First-principles data

formula & symmetry & case & expt. & method & remark & result \\
\hline
triclinic Sb$_2$SeTe$_2$ & P-1 & sheet, 2 ML & bulk Sb2SeTe2 (alloy, R-3m): band gap 0.42 eV (98 K, FTIR) & HSE06+D3 & - & computed minimum direct band gap 0.766 eV \\
HfTiSe3Te & P3m1 & Sb substituting for Te, 1 in 4 & - & HSE06+D3(BJ) & doubtful: it includes the strain energy of another functional's geometry & substitution energy E$_{sub}$ 1.3 eV \\
Ga2TeSe & C2/m & - & - & DFT-LDA & - & reciprocal of the direction-averaged inverse hole effective mass 0.201 m0 \\
orthorhombic KAu$_2$PSe$_4$ & I222 & antimony replacing phosphorus, site fraction 1/4 & - & SevenNet-0 (machine-learned potential) & - & substitution energy E$_{sub}$ -0.2 eV \\
PtFeO2 & - & (11-20) film, about 8 Å thick (on the ordered crystal's own axes) & - & GGA-PBEsol & - & magnetization M 0.4 μ_B/atom \\
WPt & Amm2 & Ir substituting for Pt (next to 4 Pt and 8 W), 1 in 18 & - & GGA-PBEsol & - & average DOS within approximately ±0.4 eV of the Fermi level 0.598 states/eV per atom \\
orthorhombic MgCrGaS$_4$ & Imma & neutral missing chromium atom, cell size N$_{atoms}$ = 28 & - & PBEsol+DMFT & - & largest lasting magnetic moment of any d shell in the paramagnetic regime 3.147 μ_B; largest instantaneous d-electron local moment 3.358 μ_B \\
Sc3Zn4Al2 & C2/m & (010) surface, 4.3 Å film & - & GGA-PBEsol & doubtful: the cells may differ in a second way, such as a distortion that only some of them made, so their differences needn't come from the stated change & average DOS within approximately ±0.2 eV of the Fermi level 1.096 states/eV per atom \\